Simulation summary

crystal; space group; case; theory; remark; result; experimental value
CaMg₂Bi₂; P3̄m1, No. 164; -4.5% uniaxial strain along [11-20], other dimensions held; B3LYP; -; calculated band gap 1.66 eV; -
Zn₂Ge₂AsP₃; C2, No. 5; -; PBE+D3; -; hole mass (harmonic mean over directions) 0.174 m_e; -
MnFe₂Co₂; Imm2, No. 44; -3% uniaxial strain along [100]; DFT (PBEsol); doubtful; "longest distance from Co to its first shell of neighbours 2.439 Å; mean transverse strain 0.035 %"; -
PbFCl-type LaOCl; -; +1.5% biaxial strain in the (100) plane; DFT (PBE); without LO-TO splitting; highest zone-center phonon frequency 446 cm⁻¹; -
rocksalt LiCl; -; -; DFT (PBE); -; volume 17.1 Å³ per atom; volume 17.00 Å³/atom (diffraction)
Zr3PtS8; R-3m; -; HSE06 hybrid DFT; -; calculated smallest direct gap 1.458 eV; -
HfO2; P42/nmc; -3.6% biaxial strain in the (100) plane; PET-MAD-S 1.6 (machine-learned potential); -; lowest optical phonon at the zone centre (negative if imaginary) -98.59 cm⁻¹; -
HfZrS4; C2/m; -0.5% biaxial strain in the (100) plane; PET-OMat-S+D3(BJ) (machine-learned potential); -; volume 21.5 Å³ per atom; -
Mo₂TiN₃; P6̄m2, No. 187; -; r2SCAN meta-GGA; -; density of states within about 0.2 eV of the Fermi level 0.341 states/eV per atom; -
Hf₂TiNiSi₈; Pm, No. 6; -; DFT (PBEsol); -; "lattice constant a 6.959 Å; lattice constant b 3.565 Å; lattice constant c 7.534 Å; density 6.400 g/cm³; mean distance to the nearest neighbour 2.439 Å; β of the conventional cell 107.2 °"; -
IrNiSi; F-43m; -; WC; -; "density of states within about 0.2 eV of the Fermi level 0.879 states/eV per atom; mean Fermi velocity 3.382 10⁵ m/s"; -
VTiCN; R3m, No. 160; +2.4% uniaxial strain along [0001]; MS2; -; calculated band gap 0.00 eV; -
AgTa3O8; Pmmn; -; DFT (PBEsol); doubtful; hole mass (harmonic mean over directions) 3.394 m_e; -
Mn3Fe3GaGe; P4mm; +2.25% biaxial strain in the (001) plane, other dimensions held; DFT (PBE); -; "mean distance to the nearest neighbour 2.601 Å; shortest distance from Mn to its first shell of neighbours 2.608 Å; longest distance from Mn to its first shell of neighbours 2.632 Å"; -
SrPbRu₂O₆; Imm2, No. 44; -; DFT (PBE); -; volume 12.6 Å³ per atom; -
Sr₂HfTiO₆; P4/mmm, No. 123; at 10 GPa; DFT (PBE); -; "lattice constant a 3.991 Å; lattice constant c 7.912 Å; density 6.557 g/cm³; mean distance to the nearest neighbour 2.116 Å; shortest distance from Hf to its first shell of neighbours 1.995 Å; longest distance from Hf to its first shell of neighbours 2.058 Å"; -